First-principles data

When monoclinic Sr4RuPd [C2/c, No. 15] is calculated with r2SCAN meta-GGA, the cell volume per atom is 33.1 Å³/atom.
When Cs2TiO3 [Cmcm] is calculated with Boltzmann transport at a constant relaxation time (r2SCAN's bands fitted to HSE06's, with spin-orbit coupling), the n-type PF_max (600 K, τ = 10 fs) is 14.2 μW/(cm K²), the maximum n-type power factor along the best axis at 600 K (τ = 10 fs) is 26.2 μW/(cm K²), the power factor S²σ at optimal hole doping at 600 K for a relaxation time of 10 fs is 29.8 μW/(cm K²), the p-type PF_max (best axis, 600 K, τ = 10 fs) is 61.3 μW/(cm K²), the m*_cond (n-type, n = 10²¹ cm⁻³, T = 600 K) is 1.70 m₀ and the Seebeck coefficient at 600 K and an electron concentration of 10²¹ cm⁻³ in the constant relaxation time approximation is -74.8 uV/K.
When MnP-type molybdenum monoarsenide is calculated with r2SCAN meta-GGA, the heat of formation is -0.27 eV atom⁻¹.
When tetragonal Y2Ir2Sn [P4/mbm, No. 127] is calculated with r2SCAN+rVV10, the cell volume per atom is 21.2 Å³/atom.
We ran r2SCAN+rVV10 on cubic Na2Sr6Ir [Fm-3m, No. 225] and found that its heat of formation is -0.09 eV atom⁻¹.
We ran phonons at Γ and the response to a field (r2SCAN) on rhombohedral Zn3InAlO6 [R3m, No. 160] and found that its low-frequency dielectric constant used as input to AMSET is 9.5 and its effective polar-mode energy Epo is 67 meV.
We ran r2SCAN meta-GGA on monoclinic SrCa3Hf4O12 [Pm, No. 6] and found that its total magnetic moment per atom is 0.00 Bohr magnetons per atom.
When MgZnO2 (alloy, P63mc) is measured, the band gap is 4.5 eV (film). When orthorhombic MgZnO2 [Pna2_1, No. 33] is calculated with HSE06 hybrid DFT, the calculated direct gap Eg^dir is 3.89 eV.
When a (001)-oriented tetragonal Ag2CdO4 surface [I4_1/amd, No. 141] is calculated with r2SCAN meta-GGA, the surface energy is 0.50 J m-2.
We ran r2SCAN meta-GGA on cubic Ga8SbAs7 [F-43m, No. 216] and found that its shear elastic modulus is 45 GPa and its Young's modulus is 111 GPa.
When tetragonal Tl3FeCl5 [I4/mcm, No. 140] is calculated with r2SCAN meta-GGA, the ρ_calc is 5.48 g cm⁻³, the ΔE vs. competing phases is 6 meV/atom and the cohesive energy Ec is 3.10 eV atom⁻¹.
We ran r2SCAN meta-GGA on cubic KBaLaWO6 [F-43m, No. 216] and found that its ρ_calc is 6.23 g cm⁻³, its ΔE vs. competing phases is 32 meV/atom and its cohesive energy Ec is 6.08 eV atom⁻¹.
We ran r2SCAN+rVV10 on cubic antiperovskite Ca3PN and found that its total magnetic moment per atom is 0.00 Bohr magnetons per atom.
When a (221)-oriented cubic MgNi2Sb surface [Fm-3m, No. 225] (spin-paired calculation) is calculated with r2SCAN meta-GGA (remark: perhaps lowered by a distortion), the surface energy is 0.89 J m-2.
We ran r2SCAN+rVV10 on CdZnPb2As4 [I-4] and found that its total magnetic moment per atom is 0.00 Bohr magnetons per atom.
When orthorhombic Ti4GeN2 [Cmcm, No. 63] is calculated with r2SCAN meta-GGA, the phonon-limited resistivity at 300 K along the most conductive direction (r2SCAN, with any spin-orbit correction) is 27.23 micro-ohm cm.